DFT results

crystal & symmetry & expt. & theory & magnetic moment [Bohr magnetons per atom] \\
\hline
Ba$_{2}$Ni(PO$_{4}$)$_{2}$ & No. 14 & - & r2SCAN+U & 0.00 \\
NiV$_{2}$O$_{6}$ & No. 12 & - & r2SCAN+U & 0.00 \\
CsCeS$_{2}$ & No. 166 & - & r2SCAN+rVV10 & 0.25 \\
Sr2MgIrO6 & Fm-3m & - & DFT-r2SCAN & 0.00 \\
monoclinic RuNiLa$_2$O$_6$ & P2$_1$/c & - & r2SCAN+U & 0.00 \\
Ni$_{2}$V$_{2}$O$_{7}$ & No. 14 & - & r2SCAN+U & 0.00 \\
BaZnF$_{5}$ & No. 71 & - & DFT-r2SCAN & 0.14 \\
cubic MoFeSr$_{2}$O$_{6}$ & - & MoFeSr2O6 (tetragonal double perovskite, I4/m): saturation moment per atom = 0.34 μB (ceramic, SQUID magnetometry) & DFT-r2SCAN & 0.40 \\